Simulation summary

3R-MoS2 (R3m), +1.6% uniaxial strain along [11-20] / PBE+D3(BJ) (remark: doubtful) / CBM effective mass 0.66 m0; vs lab value: MoS2 (P63/mmc): electron mass 0.85 m_e (approximate, electron-doped surface layer, density of order 1e13 cm-2, ARPES)
Mo4Te3 (R-3m, #166) / DFT (LDA) (remark: doubtful: it includes the strain energy of another functional's geometry) / heat of formation 0.34 eV per atom
SiGe (P3m1, #156) / Tersoff (force field) / average volume per atom 21.3 Å3/atom
Ge2Si (Pmn2_1, #31), uniaxial strain ∥ [001]: -4.5% / Tersoff (force field) / strain-induced change in total energy 15.15 meV atom⁻¹ / longitudinal stress in uniaxial tension (+) or compression (−) -4.778 GPa
Zr4InAlC2 (P-6m2, #187) / MS2 / theoretical bandgap 0.00 eV
tetragonal TlInTe2 / DFT-PBE / theoretical bandgap 0.58 eV; vs lab value: band gap 0.86 eV (indirect)
PbGe2Se3 (P-3m1, #164) / DFT-PBE / heat of formation -0.31 eV per atom
Nb2AlC MAX phase / AM05 / theoretical bandgap 0.00 eV; vs lab value: band gap 0 eV (a metal, no gap)
tetragonal WO3 (P4/ncc, #130) / DFT-r2SCAN / theoretical minimum direct energy gap 1.477 eV; vs lab value: WO3 (P21/c): smallest direct gap 3.5 eV (direct optical gap, photoelectrochemical)
ScGe2SbS5 (P3m1, #156) / rev-vdW-DF2 / density ρ 4.079 g/cm^3 / average nearest-neighbor distance 2.628 Å / a-axis lattice constant 3.808 Å / c 15.31 Å / avg. 1NN shell distance (S site) 2.705 Å
FePtNi2 (Cmmm) / DFT-r2SCAN (remark: doubtful: it includes the strain energy of another functional's geometry) / heat of formation -0.14 eV per atom
vacancy-ordered double perovskite Cs2PbCl6 (Fm-3m), +0.75% uniaxial strain along [111] / RPBE / average volume per atom 36.5 Å3/atom; vs lab value: unstrained Cs2PbCl6 (Fm-3m): volume 31.38 Å³/atom (diffraction)
HfWCSi (R3m), -3% biaxial strain in the (0001) plane / DFT-PBEsol / a-axis lattice constant 3.098 Å / c 19.74 Å / density ρ 12.22 g/cm^3 / average nearest-neighbor distance 2.268 Å / shortest bond length from W to its first coordination sphere 2.110 Å / largest W–ligand distance in the first coordination shell 2.110 Å
Mo3ReS4Se4 (Pm, #6), +2.4% (001) biaxial strain, out-of-plane dimension fixed / r²SCAN+D3(BJ) / theoretical bandgap 0.00 eV
In2Ga3AlSb6 (P3m1, #156) / DFT-r2SCAN / GH 28.00 GPa / Hill Young's modulus EH 70.52 GPa / C11 88.83 GPa / C12 32.73 GPa / C13 22.42 GPa / C33 106.8 GPa
WCrO6 (P4/mmm, #123) / DFT-PBE / average volume per atom 12.9 Å3/atom
CoAgAl2 (P4/mmm, #123) / DFT (LDA) / magnetic moment per atom 0.12 μ_B/atom
In2GaAlO6 (P-6m2), +1% biaxial strain in the (0001) plane / MACE-MPA-0 (machine-learned potential) / average volume per atom 11.8 Å3/atom
Li2CoCl4 (Cmmm, #65), uniaxial strain ∥ [010]: +1.5% / DFT-PBEsol / average volume per atom 18.0 Å3/atom
Cd3ZnO4 (Pm-3m) / DFT-r2SCAN (remark: doubtful) / density of states within about 0.2 eV of the Fermi energy 0.018 states/eV per atom
B2 NiMn, +2% (001) biaxial strain, out-of-plane dimension fixed / MEAM (force field) / strain-induced change in total energy 7.806 meV atom⁻¹ / mean in-plane stress σ∥ (positive = tensile) 5.117 GPa
CdSnO3 (Pnma, #62), uniaxial strain ∥ [010]: +0.75% / DFT-r2SCAN / CBM effective mass 0.19 m0
ZrO2 (C2/m, #12) / SCAN / CBM effective mass 2.25 m0
Ga2PBr (P-6m2, #187) / HSE06@PBE / theoretical bandgap 1.45 eV